Simulation summary

crystal & space group & case & method & remark & result & observed \\
\hline
Na2Fe3O6 & C2/m & - & r2SCAN meta-GGA & - & volume per atom 11.3 A^3/atom & - \\
orthorhombic intermetallic BaInSn & #62 & - & r2SCAN meta-GGA & - & ΔH$_{f}$ -0.63 eV per atom & - \\
cubic ordered Cs$_{0.5}$Rb$_{0.5}$GeBr$_{3}$ & #225 & - & HSEsol & - & calculated VBM–CBM gap 0.76 eV & - \\
V5Ge2Si & I4/mcm & no spin & r2SCAN meta-GGA & - & ΔH$_{f}$ -0.51 eV per atom & - \\
MnF2 & I4/mcm & - & DFT (PBE) & - & volume per atom 12.1 A^3/atom & MnF2 (P42/mnm): volume = 13.10 Å³/atom (diffraction) \\
hexagonal LaB$_{2}$ (lanthanum boride) & #191 & - & r2SCAN meta-GGA & - & total magnetic moment per atom 0.00 μ_B/atom & - \\
orthorhombic CaBiO$_{2}$I & #65 & - & r²SCAN+rVV10 & - & volume per atom 21.2 A^3/atom & - \\
cubic intermetallic Ca$_{2}$AuBi & #225 & - & DFT (PBE) & - & volume per atom 27.6 A^3/atom & - \\
rhombohedral Ca$_{2}$PI & #166 & - & DFT (PBE) & - & calculated direct gap E$_{g}$^dir 1.94 eV & - \\
LaBC5 & Amm2 & - & r2SCAN meta-GGA & - & ΔH$_{f}$ -0.24 eV per atom & - \\
orthorhombic SrI$_{2}$ (strontium iodide) & #61 & - & HSE06 hybrid DFT & - & calculated direct gap E$_{g}$^dir 4.87 eV & - \\
Tl3FeF6 & R-3 & - & DFT (PBE) & - & largest atomic magnetic moment 3.90 μ_B; J$_{s}$ 0.00 T; energy gain of the FM state over the most stable alternative spin configuration -5 meV per magnetic atom & - \\
triclinic Na$_{3}$BiCdO$_{5}$ (sodium bismuth cadmium oxide) & #2 & - & r2SCAN meta-GGA & the crystal is unstable & energy required to liberate one O$_{2}$ molecule 2.47 eV per molecule & - \\
MgV3O6 & R3 & - & r2SCAN meta-GGA & - & largest atomic magnetic moment 1.35 μ_B; J$_{s}$ 0.59 T; abs((N_↑ − N_↓)/(N_↑ + N_↓)) at E$_{F}$ 100 %; energy gain of the FM state over the most stable alternative spin configuration 13 meV per magnetic atom & - \\
rhombohedral NiCu$_{2}$ZnSb$_{2}$ (nickel copper zinc antimonide) & #160 & - & r2SCAN meta-GGA & - & volume per atom 17.1 A^3/atom & - \\
rock-salt GaN & - & - & r²SCANh & - & ΔH$_{f}$ -0.20 eV per atom & GaN (P63mc): formation enthalpy = -160 kJ/mol (298 K, thermochemical tables) \\